Relaxed structures from a DFT study of Ru on B's site in BN (F-43m)

They can include metastable forms and reference structures, such as a clean host or a free molecule. Learned potentials proposed many of the starting structures, and made any amorphous part.

A periodic cell (B63N64Ru, charge -1, net moment 2 μB), relaxed in HSE06:
128
Lattice="-7.2194 0 7.2194 0 7.2194 7.2194 -7.2194 7.2194 0" pbc="T T T"
N -2.706 2.708 2.707
N -4.511 4.513 2.707
N -6.32 6.317 2.717
N -8.122 8.118 2.717
B -3.609 3.61 3.611
B -5.416 5.416 3.613
B -7.22 7.218 3.611
B -9.023 9.022 3.613
B -5.413 9.026 3.615
N -4.511 2.708 4.512
N -6.315 4.513 4.513
N -2.704 4.515 4.514
N -8.124 6.315 4.514
N -4.511 6.317 4.514
N -9.926 8.123 4.514
N -6.316 8.122 4.514
N -8.122 9.927 4.514
B -5.416 3.61 5.418
B -7.22 5.413 5.415
B -3.605 5.418 5.421
B -9.026 7.219 5.415
B -5.413 7.22 5.416
B -10.829 9.021 5.418
B -7.219 9.025 5.416
B -9.02 10.832 5.421
N -6.321 2.714 6.317
N -8.123 4.514 6.314
N -4.511 4.514 6.317
N -9.925 6.315 6.314
N -6.317 6.317 6.317
N -2.704 6.326 6.325
N -11.726 8.117 6.317
N -8.121 8.121 6.317
N -4.514 8.123 6.316
N -9.925 9.926 6.317
N -6.315 9.923 6.315
N -8.113 11.731 6.324
B -7.221 3.609 7.219
B -9.025 5.414 7.219
B -5.413 5.414 7.221
B -10.831 7.218 7.219
B -7.219 7.219 7.22
B -3.606 7.223 7.224
Ru -0.028 7.193 7.189
B -12.613 9.046 7.242
B -9.024 9.024 7.221
B -5.413 9.025 7.221
B -10.833 10.825 7.225
B -7.215 10.831 7.224
B -9.059 12.596 7.267
N -8.121 2.716 8.116
N -9.926 4.514 8.121
N -6.316 4.514 8.121
N -11.725 6.317 8.116
N -8.121 6.317 8.12
N -4.514 6.316 8.122
N -9.925 8.122 8.121
N -6.317 8.121 8.12
N -2.715 8.12 8.119
N -11.71 9.947 8.123
N -8.123 9.923 8.123
N -4.512 9.925 8.122
N -9.96 11.697 8.128
N -6.318 11.722 8.119
N -13.393 8.27 8.277
N -8.304 13.348 8.337
B -9.023 3.611 9.022
B -10.829 5.416 9.022
B -7.219 5.414 9.025
B -9.024 7.22 9.025
B -5.413 7.22 9.026
B -10.824 9.026 9.028
B -7.218 9.025 9.026
B -3.61 9.022 9.022
B -12.632 10.833 9.028
B -9.028 10.819 9.034
B -5.416 10.828 9.022
B -10.839 12.63 9.034
B -12.611 7.238 9.051
B -14.422 9.049 9.051
B -7.246 12.599 9.062
B -9.055 14.41 9.061
N -8.122 4.514 9.925
N -9.925 6.317 9.925
N -6.315 6.315 9.922
N -11.71 8.122 9.947
N -8.123 8.123 9.922
N -4.512 8.123 9.924
N -13.537 9.949 9.948
N -9.93 9.925 9.924
N -6.315 9.926 9.924
N -11.733 11.727 9.924
N -8.123 11.694 9.961
N -9.962 13.534 9.961
B -9.02 5.419 10.833
B -10.833 7.224 10.826
B -7.216 7.222 10.831
B -9.029 9.033 10.819
B -5.416 9.022 10.828
B -14.434 10.824 10.826
B -10.83 10.827 10.829
B -7.225 10.829 10.829
B -12.625 12.628 10.819
B -9.031 12.626 10.838
B -10.829 14.432 10.829
N -8.114 6.324 11.729
N -9.963 8.128 11.694
N -6.318 8.12 11.719
N -11.733 9.925 11.726
N -8.124 9.963 11.693
N -13.531 11.694 11.693
N -9.928 11.729 11.729
N -11.695 13.533 11.693
B -9.063 7.267 12.593
B -10.839 9.033 12.63
B -7.25 9.06 12.598
B -12.625 10.818 12.63
B -9.031 10.837 12.627
B -14.392 12.592 12.593
B -10.821 12.626 12.627
B -12.6 14.405 12.599
N -8.313 8.336 13.338
N -13.326 13.338 13.336
N -9.963 9.962 13.533
N -11.696 11.694 13.533
B -9.055 9.058 14.406
B -10.829 10.828 14.431
B -12.601 12.6 14.405

A periodic cell (B63N64Ru, charge -2, net moment 3 μB), relaxed in HSE06 with forces of up to 0.37 eV/Å left:
128
Lattice="-7.2194 0 7.2194 0 7.2194 7.2194 -7.2194 7.2194 0" pbc="T T T"
N -2.706 2.705 2.705
N -4.514 4.513 2.705
N -6.321 6.32 2.715
N -8.118 8.117 2.715
B -3.611 3.609 3.61
B -5.422 5.419 3.609
B -7.22 7.218 3.605
B -9.019 9.017 3.608
N -4.514 2.705 4.512
N -6.318 4.513 4.512
N -2.707 4.513 4.512
N -8.123 6.315 4.514
N -4.515 6.316 4.512
N -9.925 8.12 4.512
N -6.316 8.122 4.513
N -8.122 9.923 4.512
B -5.421 3.608 5.42
B -7.222 5.412 5.413
B -3.609 5.42 5.421
B -9.026 7.217 5.414
B -5.413 7.22 5.413
B -10.831 9.017 5.42
B -7.218 9.024 5.413
B -9.019 10.829 5.42
N -6.321 2.717 6.318
N -8.123 4.514 6.314
N -4.514 4.513 6.315
N -9.924 6.315 6.315
N -6.318 6.317 6.316
N -2.718 6.319 6.318
N -11.722 8.117 6.318
N -8.121 8.12 6.317
N -4.516 8.122 6.314
N -9.925 9.924 6.315
N -6.317 9.923 6.314
N -8.118 11.72 6.318
B -7.219 3.604 7.22
B -9.026 5.412 7.218
B -5.413 5.412 7.221
B -10.835 7.219 7.22
B -7.22 7.218 7.22
B -3.605 7.218 7.219
B -9.027 9.025 7.221
B -5.414 9.025 7.218
B -10.829 10.829 7.228
B -7.22 10.833 7.22
B -12.615 9.043 7.254
B -9.044 12.612 7.254
N -8.118 2.717 8.116
N -9.925 4.513 8.12
N -6.316 4.514 8.121
N -11.722 6.319 8.117
N -8.122 6.317 8.12
N -4.516 6.315 8.121
N -9.924 8.122 8.121
N -6.318 8.12 8.12
N -2.718 8.117 8.116
N -8.123 9.922 8.121
N -4.515 9.923 8.12
N -11.697 9.961 8.122
N -9.962 11.696 8.124
N -6.321 11.721 8.117
N -13.342 8.317 8.319
N -8.32 13.337 8.322
B -9.019 3.608 9.019
B -10.83 5.419 9.019
B -7.218 5.412 9.026
B -9.027 7.22 9.026
B -5.414 7.216 9.026
B -12.615 7.254 9.045
B -14.404 9.043 9.045
B -10.825 9.029 9.031
B -7.222 9.025 9.026
B -3.609 9.018 9.019
B -12.628 10.833 9.031
B -9.031 10.822 9.031
B -5.421 10.829 9.019
B -10.835 12.627 9.031
B -7.255 12.612 9.046
B -9.045 14.403 9.046
N -8.123 4.513 9.923
N -9.925 6.316 9.923
N -6.317 6.315 9.922
N -8.123 8.122 9.922
N -4.514 8.121 9.923
N -9.928 9.926 9.926
N -6.317 9.924 9.923
N -11.732 11.729 9.926
N -11.697 8.122 9.96
N -13.535 9.961 9.961
N -8.125 11.695 9.96
N -9.963 13.532 9.96
B -9.019 5.42 10.831
B -10.83 7.228 10.83
B -7.22 7.218 10.835
B -12.628 9.029 10.833
B -9.031 9.03 10.824
B -5.421 9.017 10.831
B -14.43 10.828 10.829
B -10.83 10.828 10.829
B -7.229 10.829 10.829
B -12.628 12.626 10.824
B -9.031 12.627 10.835
B -10.829 14.429 10.829
N -8.119 6.319 11.72
N -9.962 8.124 11.695
N -6.321 8.118 11.72
N -11.731 9.926 11.729
N -8.125 9.962 11.694
N -13.534 11.694 11.694
N -9.928 11.73 11.729
N -11.696 13.532 11.694
B -9.046 7.255 12.614
B -10.835 9.03 12.628
B -7.257 9.046 12.613
B -12.627 10.822 12.628
B -9.032 10.834 12.628
B -14.402 12.611 12.613
B -10.824 12.626 12.628
B -12.612 14.401 12.613
N -8.325 8.325 13.336
N -13.333 13.331 13.335
N -9.964 9.962 13.533
N -11.695 11.694 13.533
Ru -7.218 7.22 14.427
B -9.047 9.046 14.402
B -10.83 10.828 14.429
B -12.612 12.61 14.402

A periodic cell (B63N64Ru, charge +3), relaxed in HSE06 with forces of up to 0.37 eV/Å left:
128
Lattice="-7.2194 0 7.2194 0 7.2194 7.2194 -7.2194 7.2194 0" pbc="T T T"
B -3.611 3.612 -0.001
B -5.408 3.602 1.806
B -1.815 3.618 1.808
B -3.602 5.408 1.808
B -0.012 1.866 1.866
B -5.352 7.212 1.866
N -2.712 2.707 2.711
N -4.515 4.509 2.711
N -6.319 6.317 2.71
N -8.125 8.121 2.711
B -3.613 0.007 3.604
B -5.409 1.813 3.599
B -1.816 1.81 3.614
B -7.211 3.612 3.602
B -3.613 3.609 3.609
B -0.012 3.608 3.606
B -9.03 5.412 3.621
B -5.41 5.407 3.614
B -1.815 5.407 3.6
B -7.222 7.219 3.619
B -3.612 7.212 3.607
B -5.412 9.028 3.624
N -4.515 2.706 4.514
N -6.319 4.511 4.516
N -2.712 4.509 4.513
N -8.124 6.316 4.513
N -4.516 6.315 4.515
N -9.928 8.123 4.516
N -6.319 8.122 4.513
N -8.125 9.926 4.515
B -5.357 0.008 5.352
B -3.603 1.811 5.406
B -7.212 1.864 5.353
B -9.031 3.624 5.409
B -5.411 3.617 5.407
B -1.817 3.598 5.405
B -10.816 5.411 5.408
B -7.221 5.417 5.413
B -3.625 5.404 5.404
B -0.016 5.354 5.355
B -9.023 7.22 5.413
B -5.421 7.217 5.413
B -1.868 7.21 5.356
B -7.224 9.02 5.413
B -3.626 9.028 5.409
B -5.413 10.815 5.41
N -6.323 2.708 6.319
N -8.126 4.512 6.319
N -4.517 4.512 6.318
N -9.927 6.316 6.318
N -6.321 6.317 6.319
N -2.719 6.313 6.317
N -11.729 8.12 6.318
N -8.124 8.121 6.319
N -4.516 8.122 6.318
N -9.927 9.925 6.317
N -6.319 9.926 6.319
N -8.126 11.726 6.318
B -5.354 1.865 7.218
B -7.222 3.622 7.216
B -3.612 3.61 7.213
B -9.023 5.418 7.218
B -5.421 5.416 7.213
B -1.868 5.357 7.208
Ru -14.431 7.238 7.235
B -10.817 7.22 7.216
B -7.222 7.219 7.216
B -3.626 7.217 7.214
B -9.024 9.021 7.214
B -5.42 9.021 7.217
B -1.87 9.084 7.217
B -7.223 10.816 7.215
B -5.355 12.573 7.218
N -8.126 2.71 8.123
N -9.929 4.511 8.125
N -6.32 4.512 8.124
N -11.728 6.314 8.124
N -8.125 6.316 8.124
N -4.516 6.316 8.125
N -9.928 8.122 8.125
N -6.32 8.121 8.124
N -2.719 8.123 8.124
N -8.125 9.925 8.125
N -4.515 9.926 8.125
N -11.707 9.953 8.126
N -9.949 11.712 8.125
N -6.319 11.725 8.123
N -8.268 13.403 8.248
N -13.376 8.274 8.268
B -5.411 3.625 9.026
B -7.224 5.417 9.018
B -3.627 5.41 9.025
B -9.024 7.218 9.019
B -5.421 7.22 9.017
B -10.815 9.03 9.027
B -7.221 9.021 9.018
B -3.622 9.032 9.026
B -9.03 10.816 9.024
B -1.871 7.224 9.077
B -7.214 12.575 9.075
N -8.126 4.511 9.928
N -9.929 6.314 9.928
N -6.319 6.316 9.928
N -8.126 8.121 9.929
N -4.516 8.122 9.929
N -9.927 9.927 9.928
N -6.319 9.925 9.929
N -11.733 11.732 9.928
N -8.127 11.711 9.947
N -9.951 13.535 9.948
N -11.709 8.126 9.952
N -13.533 9.95 9.951
B -5.414 5.41 10.811
B -7.223 7.217 10.816
B -9.031 9.027 10.812
B -10.831 10.829 10.827
N -8.126 6.315 11.728
N -9.95 8.125 11.714
N -6.321 8.12 11.73
N -11.733 9.927 11.734
N -8.129 9.943 11.717
N -13.534 11.715 11.717
N -9.927 11.732 11.732
N -11.714 13.533 11.716
N -8.271 8.247 13.409
N -13.401 13.401 13.409
N -9.951 9.948 13.537
N -11.711 11.711 13.536

A periodic cell (B63N64Ru, charge -3, net moment 2 μB), relaxed in HSE06 with forces of up to 0.27 eV/Å left:
128
Lattice="-7.2194 0 7.2194 0 7.2194 7.2194 -7.2194 7.2194 0" pbc="T T T"
N -2.707 2.705 2.706
N -4.514 4.512 2.705
N -6.322 6.321 2.718
N -8.118 8.116 2.718
B -3.611 3.609 3.611
B -5.424 5.423 3.608
B -7.22 7.218 3.605
B -9.016 9.014 3.608
N -4.514 2.705 4.513
N -6.318 4.513 4.512
N -2.707 4.512 4.513
N -8.123 6.315 4.516
N -4.515 6.316 4.512
N -9.925 8.121 4.512
N -6.317 8.121 4.516
N -8.122 9.923 4.512
B -5.424 3.608 5.423
B -7.222 5.411 5.412
B -3.608 5.423 5.423
B -9.028 7.216 5.412
B -5.412 7.221 5.412
B -10.832 9.014 5.423
B -7.217 9.026 5.412
B -9.016 10.83 5.423
N -6.322 2.721 6.318
N -8.124 4.516 6.316
N -4.514 4.513 6.315
N -9.923 6.315 6.316
N -6.319 6.317 6.318
N -2.72 6.321 6.319
N -11.72 8.116 6.318
N -8.121 8.12 6.318
N -4.517 8.122 6.316
N -9.926 9.924 6.315
N -6.316 9.921 6.316
N -8.118 11.716 6.318
B -7.222 3.604 7.222
B -9.029 5.41 7.219
B -5.412 5.411 7.223
B -10.835 7.217 7.222
B -7.22 7.219 7.222
B -3.605 7.22 7.222
B -9.028 9.026 7.223
B -5.411 9.027 7.219
B -10.829 10.828 7.232
B -7.218 10.833 7.222
B -12.625 9.034 7.257
B -9.034 12.622 7.256
N -8.12 2.725 8.119
N -9.925 4.513 8.122
N -6.317 4.516 8.122
N -11.715 6.319 8.119
N -8.121 6.317 8.12
N -4.517 6.316 8.122
N -9.922 8.121 8.122
N -6.318 8.12 8.12
N -2.725 8.118 8.119
N -8.123 9.92 8.122
N -4.514 9.923 8.123
N -11.698 9.959 8.124
N -9.961 11.697 8.125
N -6.319 11.712 8.119
N -13.349 8.314 8.311
N -8.31 13.342 8.311
B -9.017 3.61 9.018
B -10.829 5.422 9.017
B -7.219 5.411 9.029
B -12.637 7.245 9.019
B -9.028 7.22 9.029
B -5.412 7.217 9.029
B -14.414 9.023 9.02
B -10.828 9.027 9.032
B -7.221 9.026 9.029
B -3.61 9.015 9.017
B -12.63 10.829 9.032
B -9.029 10.826 9.032
B -5.423 10.827 9.018
B -10.831 12.629 9.032
B -7.245 12.634 9.02
B -9.022 14.411 9.019
N -8.123 4.513 9.925
N -9.926 6.316 9.925
N -6.317 6.315 9.922
N -8.123 8.122 9.923
N -4.514 8.121 9.925
N -9.929 9.927 9.926
N -6.317 9.924 9.925
N -11.731 11.729 9.926
N -11.701 8.123 9.958
N -13.535 9.957 9.959
N -8.125 11.699 9.959
N -9.958 13.533 9.958
B -9.017 5.422 10.834
B -10.833 7.232 10.827
B -7.22 7.218 10.839
B -12.629 9.029 10.831
B -9.031 9.031 10.827
B -5.422 9.015 10.833
B -14.426 10.824 10.827
B -10.83 10.828 10.832
B -7.234 10.832 10.827
B -12.628 12.625 10.827
B -9.03 12.627 10.831
B -10.826 14.424 10.827
N -8.12 6.319 11.719
N -9.965 8.125 11.692
N -6.32 8.118 11.719
N -11.732 9.926 11.729
N -8.126 9.965 11.691
N -13.533 11.691 11.691
N -9.927 11.73 11.729
N -11.694 13.531 11.692
B -9.042 7.259 12.623
B -10.832 9.035 12.632
B -7.259 9.043 12.623
B -12.623 10.826 12.632
B -9.036 10.83 12.632
B -14.401 12.613 12.623
B -10.828 12.622 12.632
B -12.617 14.398 12.624
N -8.349 8.353 13.331
N -13.311 13.303 13.331
N -9.969 9.968 13.538
N -11.69 11.689 13.538
Ru -7.22 7.218 14.373
B -9.023 9.024 14.424
B -10.83 10.828 14.423
B -12.636 12.632 14.424

A periodic cell (B63N64Ru, charge +2, net moment 1 μB), relaxed in DD-RSH-CAM with forces of up to 0.20 eV/Å left:
128
Lattice="-7.2194 0 7.2194 0 7.2194 7.2194 -7.2194 7.2194 0" pbc="T T T"
B -3.611 3.607 0.003
B -5.351 5.352 0.002
Ru -7.223 7.215 0.028
B -3.623 1.811 1.811
B -5.408 3.598 1.811
B -1.814 3.615 1.81
B -3.599 5.403 1.811
B -0.012 1.864 1.863
B -7.211 5.349 1.863
B -5.345 7.208 1.866
N -2.71 2.705 2.704
N -4.512 4.508 2.704
N -6.319 6.316 2.704
N -8.123 8.117 2.704
B -3.613 0.004 3.609
B -5.409 1.81 3.598
B -1.815 1.811 3.616
B -7.214 3.605 3.609
B -3.611 3.607 3.607
B -0.009 3.608 3.609
B -9.029 5.411 3.624
B -5.407 5.403 3.616
B -1.814 5.404 3.599
B -7.221 7.216 3.62
B -3.609 7.21 3.61
B -5.413 9.023 3.624
N -4.512 2.706 4.506
N -6.316 4.509 4.507
N -2.71 4.508 4.506
N -8.122 6.314 4.509
N -4.515 6.312 4.508
N -9.926 8.121 4.508
N -6.319 8.119 4.509
N -8.125 9.924 4.508
B -5.356 0.007 5.352
B -3.6 1.811 5.404
B -7.21 1.856 5.355
B -9.028 3.621 5.413
B -5.408 3.615 5.404
B -1.814 3.598 5.404
B -10.815 5.41 5.412
B -7.218 5.414 5.415
B -3.623 5.403 5.403
B -0.012 5.358 5.355
B -9.022 7.22 5.415
B -5.42 7.214 5.415
B -1.867 7.207 5.352
B -7.223 9.019 5.415
B -3.628 9.024 5.412
B -5.414 10.813 5.413
N -6.318 2.705 6.313
N -8.122 4.51 6.313
N -4.515 4.509 6.309
N -9.924 6.315 6.313
N -6.319 6.314 6.313
N -2.718 6.312 6.31
N -11.724 8.121 6.31
N -8.123 8.119 6.313
N -4.518 8.119 6.313
N -9.927 9.924 6.31
N -6.32 9.923 6.313
N -8.123 11.728 6.313
B -5.349 1.864 7.204
B -7.22 3.619 7.216
B -3.611 3.607 7.208
B -9.021 5.414 7.22
B -5.42 5.414 7.214
B -1.873 5.35 7.204
B -10.813 7.217 7.217
B -7.221 7.217 7.217
B -3.629 7.216 7.216
B -9.022 9.02 7.214
B -5.42 9.019 7.22
B -1.871 9.081 7.222
B -7.222 10.815 7.216
N -8.122 2.705 8.115
N -9.926 4.509 8.119
N -6.319 4.51 8.117
N -11.723 6.313 8.118
N -8.122 6.314 8.118
N -4.518 6.314 8.118
N -9.924 8.12 8.118
N -6.319 8.119 8.118
N -2.719 8.121 8.118
N -11.709 9.946 8.123
N -8.123 9.924 8.117
N -4.515 9.925 8.119
N -9.952 11.707 8.123
N -6.319 11.728 8.116
N -13.372 8.255 8.254
N -8.287 13.398 8.252
B -5.414 3.623 9.024
B -7.223 5.414 9.019
B -3.63 5.41 9.026
B -9.022 7.214 9.02
B -5.42 7.22 9.02
B -10.811 9.024 9.026
B -7.218 9.019 9.019
B -9.028 10.811 9.024
B -1.876 7.224 9.084
N -8.125 4.509 9.922
N -9.926 6.312 9.923
N -6.319 6.315 9.921
N -11.707 8.122 9.947
N -8.123 8.119 9.921
N -4.516 8.122 9.922
N -13.534 9.943 9.942
N -9.926 9.924 9.924
N -6.317 9.925 9.922
N -11.735 11.729 9.924
N -8.127 11.71 9.943
N -9.954 13.531 9.946
B -5.414 5.412 10.813
B -7.221 7.217 10.813
B -9.028 9.022 10.813
B -10.83 10.827 10.828
N -8.124 6.314 11.723
N -9.949 8.122 11.708
N -6.318 8.12 11.723
N -11.734 9.925 11.729
N -8.127 9.939 11.712
N -13.535 11.713 11.712
N -9.927 11.729 11.729
N -11.712 13.531 11.708
N -8.269 8.238 13.403
N -13.392 13.413 13.402
N -9.949 9.943 13.532
N -11.712 11.709 13.532

A periodic cell (B63N64Ru, charge +1), relaxed in DD-RSH-CAM:
128
Lattice="-7.2194 0 7.2194 0 7.2194 7.2194 -7.2194 7.2194 0" pbc="T T T"
Ru -7.223 7.219 0.016
B -3.618 1.809 1.809
B -5.413 3.604 1.809
B -1.811 3.615 1.809
B -3.607 5.41 1.809
N -2.71 2.707 2.706
N -4.514 4.512 2.706
N -6.322 6.319 2.707
N -8.122 8.119 2.707
B -3.613 0.001 3.611
B -5.413 1.808 3.605
B -1.812 1.809 3.615
B -3.612 3.61 3.61
B -0.003 3.611 3.611
B -9.031 5.41 3.625
B -5.413 5.41 3.615
B -1.811 5.411 3.605
B -7.222 7.219 3.617
B -3.611 7.218 3.611
B -5.413 9.028 3.625
N -4.514 2.708 4.51
N -6.319 4.512 4.511
N -2.71 4.511 4.51
N -8.125 6.316 4.512
N -4.515 6.316 4.511
N -9.929 8.123 4.511
N -6.319 8.122 4.512
N -8.125 9.926 4.511
B -3.607 1.809 5.41
B -9.031 3.622 5.412
B -5.413 3.615 5.411
B -1.811 3.604 5.411
B -10.819 5.41 5.412
B -7.22 5.416 5.417
B -3.618 5.41 5.41
B -9.025 7.221 5.417
B -5.419 7.217 5.417
B -7.224 9.023 5.417
B -3.625 9.028 5.412
B -5.413 10.816 5.412
N -6.322 2.709 6.317
N -8.124 4.513 6.315
N -4.515 4.512 6.314
N -9.927 6.317 6.315
N -6.319 6.317 6.316
N -2.712 6.318 6.317
N -11.732 8.12 6.317
N -8.124 8.121 6.316
N -4.516 8.122 6.315
N -9.929 9.926 6.314
N -6.319 9.925 6.315
N -8.122 11.729 6.317
B -7.221 3.617 7.22
B -3.612 3.609 7.218
B -9.025 5.416 7.222
B -5.419 5.416 7.218
B -10.823 7.22 7.22
B -7.222 7.219 7.22
B -3.62 7.219 7.22
B -9.025 9.023 7.218
B -5.419 9.022 7.221
B -12.584 9.076 7.227
B -7.222 10.821 7.22
B -3.612 10.829 7.219
B -9.079 12.581 7.227
N -8.122 2.709 8.117
N -9.929 4.512 8.121
N -6.319 4.514 8.121
N -11.732 6.319 8.117
N -8.124 6.317 8.12
N -4.516 6.316 8.121
N -9.927 8.122 8.121
N -6.32 8.121 8.12
N -2.712 8.119 8.118
N -8.125 9.925 8.121
N -4.515 9.926 8.121
N -11.709 9.951 8.126
N -9.954 11.706 8.126
N -6.322 11.729 8.117
N -13.385 8.275 8.272
N -8.278 13.383 8.272
B -5.413 3.624 9.029
B -7.223 5.416 9.023
B -3.627 5.41 9.029
B -9.025 7.217 9.023
B -5.419 7.221 9.023
B -10.817 9.028 9.029
B -7.22 9.022 9.023
B -9.031 10.814 9.029
B -12.581 7.23 9.077
B -14.429 9.079 9.078
B -7.234 12.579 9.078
B -9.082 14.428 9.077
N -8.125 4.512 9.925
N -9.929 6.316 9.925
N -6.319 6.316 9.923
N -8.125 8.122 9.923
N -4.515 8.123 9.925
N -9.929 9.926 9.926
N -6.319 9.926 9.925
N -11.734 11.732 9.926
N -11.708 8.126 9.951
N -13.535 9.952 9.951
N -8.128 11.706 9.951
N -9.955 13.532 9.951
B -5.413 5.411 10.817
B -7.222 7.219 10.822
B -9.03 9.027 10.817
B -10.832 10.829 10.83
B -7.222 10.828 10.831
N -8.122 6.319 11.727
N -9.952 8.126 11.707
N -6.321 8.12 11.727
N -11.734 9.927 11.731
N -8.128 9.949 11.707
N -13.535 11.708 11.707
N -9.93 11.731 11.731
N -11.711 13.532 11.707
B -9.076 7.23 12.583
B -7.234 9.073 12.583
B -14.429 12.584 12.582
B -12.587 14.427 12.583
N -8.27 8.266 13.388
N -13.394 13.392 13.388
N -9.953 9.95 13.533
N -11.71 11.708 13.533
B -9.079 9.076 14.424
B -12.584 12.582 14.423

A periodic cell (B63N64Ru, net moment 1 μB), relaxed in DD-RSH-CAM with forces of up to 0.20 eV/Å left:
128
Lattice="-7.2194 0 7.2194 0 7.2194 7.2194 -7.2194 7.2194 0" pbc="T T T"
B -3.609 3.61 -0.001
B -3.615 1.806 1.812
B -5.413 3.603 1.812
B -1.805 3.615 1.811
B -3.603 5.413 1.812
N -2.708 2.708 2.711
N -4.511 4.511 2.711
N -6.319 6.319 2.707
N -8.119 8.119 2.708
B -5.415 1.803 3.62
B -3.609 3.609 3.615
B -9.025 5.412 3.616
B -5.414 5.415 3.613
B -1.803 5.416 3.62
B -10.823 7.215 3.607
B -7.219 7.219 3.61
B -9.023 9.023 3.613
B -5.412 9.026 3.616
N -4.513 2.706 4.517
N -6.317 4.514 4.512
N -2.705 4.513 4.517
N -8.121 6.316 4.512
N -4.513 6.317 4.512
N -9.924 8.121 4.512
N -6.316 8.121 4.512
N -8.121 9.924 4.512
B -9.035 3.626 5.412
B -5.416 3.613 5.417
B -10.813 5.403 5.413
B -7.219 5.416 5.416
B -3.612 5.416 5.417
B -9.022 7.218 5.416
B -5.415 7.219 5.416
B -10.825 9.022 5.417
B -7.218 9.022 5.416
B -3.625 9.035 5.412
B -9.022 10.825 5.417
B -5.403 10.813 5.412
N -6.326 2.713 6.321
N -8.123 4.516 6.316
N -4.513 4.514 6.316
N -9.922 6.315 6.317
N -6.318 6.318 6.318
N -2.711 6.326 6.321
N -11.726 8.112 6.321
N -8.12 8.12 6.317
N -4.516 8.123 6.316
N -9.924 9.924 6.317
N -6.314 9.922 6.316
N -8.112 11.725 6.321
B -7.224 3.616 7.225
B -9.023 5.415 7.225
B -5.416 5.416 7.221
B -10.823 7.214 7.225
B -7.219 7.219 7.223
B -3.615 7.224 7.225
B -9.022 9.022 7.222
B -5.414 9.023 7.225
B -12.597 9.06 7.242
B -10.828 10.829 7.221
B -7.214 10.822 7.225
B -9.059 12.596 7.242
N -8.124 2.719 8.122
N -9.925 4.514 8.127
N -6.317 4.516 8.124
N -11.72 6.313 8.122
N -8.12 6.317 8.124
N -4.515 6.317 8.123
N -9.923 8.12 8.123
N -6.317 8.12 8.124
N -2.717 8.125 8.122
N -11.708 9.95 8.123
N -8.12 9.922 8.123
N -4.513 9.924 8.127
N -9.949 11.708 8.123
N -6.313 11.719 8.122
N -13.4 8.258 8.258
N -8.255 13.398 8.258
B -5.412 3.618 9.028
B -7.22 5.416 9.029
B -3.618 5.412 9.028
B -9.022 7.218 9.029
B -5.415 7.221 9.029
B -10.82 9.026 9.028
B -7.217 9.022 9.029
B -9.026 10.82 9.028
B -12.601 7.233 9.055
B -14.423 9.057 9.056
B -7.233 12.6 9.055
B -9.055 14.423 9.055
N -8.122 4.516 9.932
N -9.922 6.316 9.932
N -6.316 6.317 9.929
N -11.711 8.123 9.944
N -8.121 8.121 9.929
N -4.515 8.122 9.932
N -13.535 9.946 9.944
N -9.928 9.928 9.922
N -6.316 9.922 9.932
N -11.73 11.73 9.922
N -8.123 11.711 9.944
N -9.945 13.534 9.944
B -10.834 7.223 10.826
B -7.219 7.219 10.838
B -9.032 9.032 10.816
B -14.434 10.823 10.826
B -10.829 10.829 10.827
B -7.223 10.835 10.826
B -12.626 12.626 10.816
N -8.113 6.325 11.747
N -9.963 8.131 11.696
N -6.325 8.113 11.747
N -11.732 9.925 11.725
N -8.13 9.964 11.696
N -13.527 11.694 11.697
N -9.925 11.733 11.725
N -11.695 13.527 11.697
B -9.085 7.263 12.597
B -7.262 9.087 12.596
B -14.395 12.571 12.598
B -12.573 14.395 12.598
N -8.34 8.343 13.375
N -13.32 13.317 13.379
N -9.968 9.968 13.536
N -11.69 11.69 13.536
Ru -7.219 7.219 14.338
B -9.083 9.084 14.424
B -12.575 12.574 14.425
